{"compound": "ordered SrS0.25Se0.75", "space_group": "R-3m, rhombohedral", "system": "under uniaxial strain of +1% in the [11-20] direction, other dimensions fixed", "method": "DFT-PBE", "mh* (harmonic average over directions) [m_e]": 0.467, "ΔE vs. the undeformed cell [meV atom⁻¹]": 0.642, "longitudinal stress in uniaxial tension (+) or compression (−) [GPa]": 0.763}
{"compound": "Cs2Sn2Cl3Br3", "space_group": "P-4m2, tetragonal", "method": "PBEsol+D3", "mh* (harmonic average over directions) [m_e]": 0.039}
{"compound": "B1 KF", "system": "at 12 GPa", "method": "optB88-vdW", "remark": "doubtful", "mh* (harmonic average over directions) [m_e]": 2.460}
{"compound": "monoclinic Li2ZrO3", "space_group": "C2/c", "system": "+3% biaxial strain in the (001) plane", "method": "RPBE", "remark": "doubtful", "mh* (harmonic average over directions) [m_e]": 1.579}
{"compound": "HgCl", "space_group": "I4/mmm", "expt.": "shear modulus = 6.87 GPa (tetragonal, single crystal, 298 K, isotropic Hill average from single-crystal elastic constants, ultrasonic pulse), C11 = 18.9 GPa, C12 = 17.2 GPa (calomel, single crystal, 293 K)", "method": "rev-vdW-DF2", "mh* (harmonic average over directions) [m_e]": 1.199, "arithmetic mean of the Voigt and Reuss shear moduli [GPa]": 7.47, "aggregate Young's modulus Y (VRH) [GPa]": 20.07, "elastic tensor component C11 [GPa]": 19.82, "elastic tensor component C12 [GPa]": 17.59}
{"compound": "ordered Sc0.75In0.25N", "space_group": "P-43m, cubic", "system": "(111) in-plane biaxial strain of -0.5%", "method": "DFT-PBE", "remark": "doubtful", "mh* (harmonic average over directions) [m_e]": 3.560}
{"compound": "Mg2Zn3S4Se", "space_group": "R3m, rhombohedral", "system": "under uniaxial strain of +4.5% in the [11-20] direction, other dimensions fixed", "method": "DFT-PBEsol", "mh* (harmonic average over directions) [m_e]": 0.609}
{"compound": "Sr2AlNbO6", "space_group": "P4/mmm, tetragonal", "system": "(100) in-plane biaxial strain of -3%", "method": "PW91", "remark": "doubtful", "mh* (harmonic average over directions) [m_e]": 1.241}
{"compound": "Ge4S2SeTe", "space_group": "Pm, monoclinic", "method": "DFT-PBE", "mh* (harmonic average over directions) [m_e]": 0.686}
{"compound": "B2NP", "space_group": "P-6m2, hexagonal", "method": "rev-vdW-DF2", "mh* (harmonic average over directions) [m_e]": 0.123, "arithmetic mean of the Voigt and Reuss shear moduli [GPa]": 45.40, "aggregate Young's modulus Y (VRH) [GPa]": 117.1, "elastic tensor component C11 [GPa]": 439.3, "elastic tensor component C12 [GPa]": 228.1}
{"compound": "KInP2S7", "space_group": "C2, monoclinic", "method": "DFT-r2SCAN", "mh* (harmonic average over directions) [m_e]": 1.030}
{"compound": "Al2BN3", "space_group": "P3m1, trigonal", "system": "at 8 GPa", "method": "DFT-PBEsol", "mh* (harmonic average over directions) [m_e]": 0.870}
{"compound": "MoS2", "system": "two-dimensional structure, uniaxial strain εxx = +0.5%, x ∥ shortest lattice vector", "method": "DFT-PBEsol", "remark": "doubtful", "mh* (harmonic average over directions) [m_e]": 2.931}
{"compound": "NaLiTaNbO6", "space_group": "R3", "method": "DFT-PBE", "mh* (harmonic average over directions) [m_e]": 2.411}
{"compound": "SrPbTi2O6", "space_group": "P4/mmm", "method": "DFT-PBEsol", "remark": "doubtful", "mh* (harmonic average over directions) [m_e]": 1.436}
{"compound": "AlTaO4", "space_group": "Cmc2_1, orthorhombic", "system": "(001) in-plane biaxial strain of +2.25%", "method": "DFT-PBE", "remark": "doubtful", "mh* (harmonic average over directions) [m_e]": 1.119}
{"compound": "In2GaAlN4", "space_group": "P3m1, trigonal", "system": "under uniaxial strain of +2.4% in the [0001] direction, other dimensions fixed", "method": "DFT-PBEsol", "remark": "doubtful: the gap is so narrow that the bands may be inverted", "mh* (harmonic average over directions) [m_e]": 0.173}
{"compound": "ZrSn3C4", "space_group": "P-43m, cubic", "method": "DFT (LDA)", "mh* (harmonic average over directions) [m_e]": 0.709}
{"compound": "AlSi2TaO8", "space_group": "I-4m2, tetragonal", "method": "revTPSS", "mh* (harmonic average over directions) [m_e]": 1.931}
{"compound": "PbSi5C6", "space_group": "P31m", "method": "DFT-PBEsol", "mh* (harmonic average over directions) [m_e]": 0.647, "arithmetic mean of the Voigt and Reuss shear moduli [GPa]": 155.2, "aggregate Young's modulus Y (VRH) [GPa]": 369.3, "elastic tensor component C11 [GPa]": 427.5, "elastic tensor component C12 [GPa]": 102.8}
{"compound": "Sn2Ge2Se3Te", "space_group": "Pm, monoclinic", "system": "-0.8% axial strain in the [010] direction", "method": "GLLB-SC", "mh* (harmonic average over directions) [m_e]": 0.270}
{"compound": "InAl5N6", "space_group": "Cm, monoclinic", "system": "-1.5% axial strain in the [100] direction", "method": "PBEsol+D3(BJ)", "mh* (harmonic average over directions) [m_e]": 0.884}
{"compound": "ordered Mg0.6Zn0.4S", "space_group": "I4/mmm, tetragonal", "system": "at 20 GPa", "method": "r2SCAN+rVV10", "mh* (harmonic average over directions) [m_e]": 0.451}
{"compound": "3C-SiC", "space_group": "F-43m", "system": "+3.6% shear strain between [001] and [110]", "expt.": "unstrained SiC (3C, F-43m): hole mass = 0.45 m_e", "method": "GFN1-xTB (tight binding)", "mh* (harmonic average over directions) [m_e]": 0.758, "ΔE vs. the undeformed cell [meV atom⁻¹]": 8.085, "shear stress τ [GPa]": 6.376}